Calculated properties

| compound | symmetry | case | theory | remark | result | experimental value |
|---|---|---|---|---|---|---|
| Sn5HfCr4O15 | Cm | - | r2SCAN | - | maximum local spin moment 2.830 μ_B | - |
| Bi2Cr2Mn2O9 | Pbam | - | r2SCAN | - | maximum local spin moment 4.360 μ_B | - |
| copper selenate | Cmcm | - | PBEsol | - | maximum local spin moment 0.637 μ_B | CuSeO4 (Pnma): ordered moment = 0.9 μB (for Cu, give or take 0.1, at 7.2 K, by neutron diffraction, on a powder) |
| Li2Zr2MnF14 | C2/m | - | PBE+U | - | maximum local spin moment 3.130 μ_B | - |
| TiCr2MoN4 | Pmm2 | - | PW91 | doubtful: the smearing may have much effect on the result | maximum local spin moment 0.000 μ_B | - |
| honeycomb layered Na3BiNi2O6 | - | - | r2SCAN | - | maximum local spin moment 1.660 μ_B | ordered moment = 2.16 μB (for Ni, 2 K, saturation magnetisation per Ni above 8.3 T) |
| CuF2 | - | sheet | r2SCAN | - | maximum local spin moment 0.752 μ_B | - |
| MgFeSe2 | Cm | - | PBE | - | maximum local spin moment 3.379 μ_B | - |
| HFeO2 | P-1 | pressurized to 6 GPa | PBEsol | - | maximum local spin moment 3.529 μ_B | HFeO2 (goethite, Pnma) at ambient pressure: ordered moment = 3.8 μB (for Fe) |
| VFe4ZnO8 | Imm2 | - | PBE+U | - | maximum local spin moment 4.280 μ_B | - |
| LaCoP4 | Pbam | - | PBE | - | maximum local spin moment 0.000 μ_B | - |
| ordered Ba0.5Ca0.5CrO3 | P4/mmm | biaxial ε_∥ = -2%, (001) plane | PBEsol | not the ground state; doubtful | maximum local spin moment 1.720 μ_B; E_strain 4.752 meV atom⁻¹ | - |
| RbMn4F13 | I-4 | - | PBE+U | - | maximum local spin moment 3.860 μ_B | - |
| Co3Te4 | Fd-3m | - | PBE | - | maximum local spin moment 0.000 μ_B | - |
| NbCrFe | Cm | - | PBE | - | maximum local spin moment 1.380 μ_B | - |
| H2MnFeO4 | Pmc21 | pressurized to 6 GPa | HSE06 | - | maximum local spin moment 4.162 μ_B | - |